{"compound": "AsSeBr", "space_group": "P2_1/m", "system": "at the lattice parameters of AsSeCl", "method": "rev-vdW-DF2", "calculated lowest direct band-gap energy E_dir [eV]": 1.058}
{"compound": "IrPb", "space_group": "Cmcm", "method": "OFR2", "volume [A^3/atom]": 20.7, "observed": "IrPb (P63/mmc): volume 19.21 Å³/atom (diffraction)"}
{"compound": "Sc4BiSb3S4", "space_group": "I4mm", "method": "r2SCAN+SOC", "density of states within about 0.4 eV of the Fermi energy [states/eV per atom]": 0.421}
{"compound": "Ba4CuZn", "space_group": "P4/mmm", "method": "GGA-PBEsol", "lowest q = 0 optical phonon frequency ν_opt (minus sign if imaginary) [1/cm]": 24.05}
{"compound": "Ti5Te", "space_group": "C2/m", "system": "at the lattice parameters of Zr5Te", "method": "rev-vdW-DF2", "calculated band gap Eg [eV]": 0.00}
{"compound": "BaSeBr", "space_group": "Immm", "method": "r²SCAN", "ΔHf [eV per atom]": -2.14}
{"compound": "Cs4AuBr3", "space_group": "Cmmm", "method": "WC", "calculated band gap Eg [eV]": 3.46}
{"compound": "Sr2Ca4TeSeS4", "space_group": "C2", "method": "PET-MAD-S 1.6 (machine-learned potential)", "bulk modulus K [GPa]": 51}